Computed values

Compound; Symmetry; Case; Functional; Remark; Result; measured
rhombohedral Fe2OSe; R-3m; -; DFT (PBE); -; total magnetic moment per atom 1.58 μ_B/atom; -
trigonal barium strontium oxide (BaSr2O3); P-3m1; -; SevenNet-l3i5 (machine-learned potential); -; "isotropic shear modulus μ (Hill approximation) 46.41 GPa; Young's modulus (Voigt–Reuss–Hill average) 116.2 GPa; C11 136.8 GPa; C12 46.74 GPa; C13 47.96 GPa; C33 143.5 GPa"; -
monoclinic WMo3S2Se6; Cm; biaxially strained by -4.5% in the (100) plane, cell otherwise fixed; PBE+D3(BJ); -; "strain energy 64.83 meV/atom; average of the two in-plane principal stresses (tension taken as positive) -13.25 GPa"; -
FeGe2; Fmmm; -2% biaxial strain in the (001) plane; DFT (PBE); -; total magnetic moment per atom 0.00 μ_B/atom; -
hexagonal B6N5P; P-6m2; 8 GPa; DFT (r2SCAN); doubtful: the gap is so narrow that the bands may be crossed or inverted; calculated bandgap energy 0.02 eV; -
hexagonal Al2PCl; P-6m2; constrained to the Ga2PCl lattice; rev-vdW-DF2; -; calculated E_g^dir 0.810 eV; -
CrO3; Ama2; +0.75% uniaxial strain along [001]; hybrid DFT (HSE06); doubtful: the step to a band edge, which was taken from another method's bands, may not hold here; calculated E_g^dir 3.331 eV; unstrained CrO3 (Ama2): optical gap 2.0 eV
rhombohedral Ga3Al2P3Sb2; R3m; -; PET-OMat-S (machine-learned potential); -; lowest optical phonon frequency at Γ (imaginary shown as negative) 37.28 cm^-1; -
rhombohedral lanthanum scandium aluminum oxide (La2ScAlO6); R-3; constrained to the Y2ScAlO6 lattice; DFT (PBEsol); -; "average nearest-neighbor distance 1.988 Å; mean La-site bond distance (CN = 6) 2.525 Å"; -
TiTa2NbO8; Cmmm; -; DFT (r2SCAN); -; formation energy per atom -2.93 eV per atom; -
trigonal Nb3CN2; P-3m1; (0001) biaxial strain, ε = +2.4%; DFT (PBE); -; density of states N(E) averaged over approximately E_F ± 0.2 eV 0.482 states/eV per atom; -
beta-MoSi2; P6222; -; DFT (PBE); -; atomic volume 13.5 A^3/atom; MoSi2 (I4/mmm): volume 13.42 Å³/atom (diffraction)